First-principles data

Pb4SnSe2Te3 in R3m, at 4 GPa; MACE-MPA-0 (machine-learned potential); volume: 30 Å³/atom
UCu2Si2 in P4/nmm, +2% biaxial strain in the (100) plane; SevenNet-l3i5 (machine-learned potential); volume: 16 Å³/atom; vs experiment: unstrained UCu2Si2 (I4/mmm): volume 15.75 Å³/atom (diffraction)
tetragonal CoNi2Ga intermetallic in P4/mmm; DFT (PBEsol); volume: 11 Å³/atom
rhombohedral sodium scandium titanium oxide (NaScTi2O6) in R3; HSE06 hybrid DFT; volume: 11 Å³/atom
W5Ta in P4/mmm, +2% biaxial strain in the (001) plane; DFT (PBEsol); volume: 16 Å³/atom
monoclinic C6H10S2 in P21/c, (001) in-plane biaxial strain of -0.75%; r2SCAN+rVV10; volume: 10 Å³/atom
orthorhombic TiRuAl intermetallic in Amm2, +3% [001] uniaxial strain; PET-OMAD-S (machine-learned potential); volume: 15 Å³/atom
tetragonal uranium manganese germanide (UMn2Ge2) in I4/mmm, (001) in-plane biaxial strain of +1.2%; DFT (PBEsol); volume: 16 Å³/atom; vs experiment: unstrained UMn2Ge2 (I4/mmm): volume 17.12 Å³/atom (diffraction)
orthorhombic W4IrPt3 intermetallic in Fmm2; r2SCAN meta-GGA; volume: 15 Å³/atom
tetragonal Bi3O4I in P4/mmm; MACE-MPA-0 (machine-learned potential); volume: 20 Å³/atom
orthorhombic cesium nickel oxide (CsNiO2) in Cmcm, ferromagnetic; r2SCAN meta-GGA; volume: 22 Å³/atom
cubic indium iodide (InI) in Fm-3m; PET-MAD-S 1.6 (machine-learned potential); volume: 42 Å³/atom; vs experiment: InI (Cmcm): volume 37.35 Å³/atom (diffraction)
rhombohedral HfMg2GeO6 in R3, +1.2% [0001] uniaxial strain; HSE06 hybrid DFT; volume: 11 Å³/atom
triclinic C14H14N4O6 in P-1, external pressure of 1.5 GPa; rVV10; volume: 8 Å³/atom; vs experiment: C14H14N4O6 (P-1) at ambient pressure: volume 9.08 Å³/atom (100 K, diffraction)
tetragonal Ta2Cd intermetallic in I4/mmm; r2SCAN meta-GGA; volume: 19 Å³/atom
hexagonal ZrRhGa intermetallic in P-6m2; vdW-DF-cx; volume: 17 Å³/atom